Compound	Space group	Case	experiment	Theory	Remark	Result
InScSe3	P63/mmc	-	-	PBE	doubtful: the gap is so narrow that the bands may be inverted	hole mass (harmonic mean over directions) 0.067 m_e
CuInSe2	R3m	-2.25% biaxial strain in the (10-10) plane, other dimensions held	-	PBE	-	mean distance to the nearest neighbour 2.463 Å; shortest distance from Cu to its first shell of neighbours 2.398 Å; longest distance from Cu to its first shell of neighbours 2.516 Å
MgSiN2	P3m1	+0.5% biaxial strain in the (0001) plane	-	PBE	-	lowest optical phonon at the zone centre (negative if imaginary) 209.5 cm⁻¹; mean electronic relative permittivity 4.785; long-wavelength refractive index (mean over directions) 2.187
Zr3GeO8	I-42m	+2.4% biaxial strain in the (001) plane	-	PBEsol	-	mean in-plane stress, positive in tension 11.08 GPa
NbInC$_2$	P3m1, #156	12% unlike-species pairs, P3m1 ordering	-	MACE-MPA-0 (machine-learned potential)	-	volume 15.1 Å³/atom
Ba$_2$Na$_2$H$_3$F$_3$	P$\bar{4}$m2, #115	at p = 6 GPa	-	mBJ	doubtful	hole mass (harmonic mean over directions) 2.551 m_e
Rh6PtNi	P-6m2	-	-	BLYP	doubtful: it includes the strain energy of another functional's geometry	formation energy 0.15 eV/atom
InGa3Se3S	P3m1	-	-	PET-OMAD-S+D3(BJ) (machine-learned potential)	-	volume 23.2 Å³/atom
zinc-blende mercuric sulfide	-	-	volume 25.05 Å³/atom (diffraction)	PET-OMat-S (machine-learned potential)	-	volume 27.0 Å³/atom
NiSnTe$_2$	R$\bar{3}$m, #166	-	-	PET-OMat-S (machine-learned potential)	-	bulk modulus 59 GPa
AlGaSc$_2$O$_6$	R3, #146	-	-	PW91	doubtful: it includes the strain energy of another functional's geometry	formation energy -3.14 eV/atom
Ba2In2O5	Ima2	-1% uniaxial strain along [100]	Ba2In2O5 (Ima2): a = 16.754, b = 6.105, c = 5.973 Å (diffraction, on the paper's own axes)	PBEsol	-	lattice constant a 16.36 Å; lattice constant b 6.170 Å; lattice constant c 5.978 Å; density 6.431 g/cm³; mean distance to the nearest neighbour 2.209 Å; shortest distance from In to its first shell of neighbours 2.039 Å
Cu$_3$Pt$_3$Co	Imm2, #44	ε$_{biax}$ = +2.25% in the (001) plane, all other strains zero	-	PBE	-	magnetic moment 0.32 μB/atom
Pb2BiTaO6	Amm2	+2.4% biaxial strain in the (001) plane, other dimensions held	-	r²SCAN+rVV10	-	calculated band gap 2.29 eV
TiGdO$_2$S	P4/mmm, #123	-	-	PBE	-	volume 14.9 Å³/atom
Li2TaNbO6	R-3	-	-	r²SCAN+rVV10	-	electron effective mass 0.66 m_e